Calculated properties

Crystal & Symmetry & System & experimental value & Functional & Remark & Result \\
\hline
tetragonal AuScTe$_{2}$ & I-42d & - & - & SOGGA & - & formation energy per atom -0.46 eV atom⁻¹ \\
rhombohedral Ga$_{3}$BP$_{4}$ & R3m & [0001] axis strained uniaxially by +2% & - & BEEF-vdW & - & computed band gap E$_{g}$ 0.77 eV \\
rhombohedral Ga$_{5}$B$_{3}$Sb$_{8}$ & R3m & - & - & PET-MAD-S 1.6 (machine-learned potential) & - & G$_{Hill}$ 39.00 GPa; isotropic Young's modulus in the Voigt–Reuss–Hill (VRH) scheme 96.67 GPa; elastic stiffness coefficient c$_{11}$ 113.0 GPa; elastic stiffness coefficient c$_{12}$ 33.49 GPa; elastic stiffness coefficient c$_{13}$ 31.10 GPa; elastic stiffness coefficient c$_{33}$ 141.2 GPa \\
alpha-tin monosulfide & Pnma & at a pressure of 2 GPa & SnS (Pnma) at ambient pressure: volume = 24.19 Å³/atom (diffraction) & GGA-PBEsol & - & average volume per atom 22.4 Å³ per atom \\
tetragonal iron palladium & I4$_{1}$/amd & - & - & r²SCAN & - & a 3.759 Å; c 7.789 Å; mass density 9.792 g/cm3; average distance from each atom to its closest neighbor 2.658 Å; distance from iron to the closest atom in its first coordination shell 2.658 Å; longest Fe–X distance (X = first-shell neighbor) 2.706 Å \\
Li3TaSe4 & P-43m & - & - & GGA-PBEsol & - & computed minimum direct energy gap 2.877 eV \\
HF & Cmc21 & at 1 GPa & - & DFT-LDA & doubtful & lowest q = 0 optical phonon frequency ν$_{opt}$ (minus sign if imaginary) 29.77 cm-1 \\
NaInSe2 & C2 & - & - & GGA-PBEsol & without LO-TO splitting & maximum zone-center phonon frequency (no LO-TO splitting) 227 cm-1 \\
trigonal In$_{4}$N$_{3}$Sb & P3m1 & - & - & AM05 & - & density of states N(E) averaged over approximately E$_{F}$ ± 0.2 eV 0.192 states/eV per atom \\
LiIBr2 & C2/m & - & - & GGA-PBEsol & - & a 7.196 Å; b lattice parameter 4.183 Å; c 8.466 Å; mass density 4.022 g/cm3; average distance from each atom to its closest neighbor 2.717 Å; average distance from Li to its 6 nearest neighbors 2.746 Å \\
hexagonal Pt$_{2}$Si$_{3}$ & P6$_{3}$/mmc & - & - & rMS-RPBEl & - & average volume per atom 15.9 Å³ per atom \\
orthorhombic Mo$_{2}$CoPt$_{5}$ & Amm2 & - & - & r²SCAN & - & mass density 17.20 g/cm3; average distance from each atom to its closest neighbor 2.687 Å; a 4.503 Å; b lattice parameter 5.474 Å; c 9.606 Å; average distance from Co to its 12 nearest neighbors 2.746 Å \\